Compound, Symmetry, System, Method, Result, lab value
InGa3N4, R3m, "neutral gallium monovacancy (site 1 of 3), supercell of 32 atoms", HSE06, calculated widest gap near the Fermi level 1.145 eV; calculated gap between filled and empty levels 1.145 eV; largest spin moment on one atom 0.595 μB, "In0.25Ga0.75N (alloy, wurtzite, P63mc): band gap 2.71 eV (film, spectroscopic ellipsometry)"
TiRuRhZn, P4mm, "neutral zinc-on-ruthenium antisite defect, supercell of 32 atoms", PBEsol, density of states within about 0.4 eV of the Fermi level 0.439 states/eV per atom, -
karrooite (magnesium dititanate), Cmcm, "zinc incorporated on the titanium sublattice, 1 out of 12", PBEsol, substitution energy 9.15 eV, -
Ta2NbGe2, P4/mbm, "(100) surface, 6.8 Å film", r2SCAN, density of states within about 0.2 eV of the Fermi level 0.899 states/eV per atom, -